Simulation summary

| Compound | Space group | Functional | Remark | Result | observed |
|---|---|---|---|---|---|
| Li₂Ba₂PAs | No. 187 | DFT-PBEsol | doubtful | average electron effective mass 0.38 m_e | - |
| Cd₂Y | No. 227 | MACE-MPA-0 (machine-learned potential) | - | V/N 25 Å^3/atom | Cd2Y (P-3m1): volume 24.09 Å³/atom (diffraction) |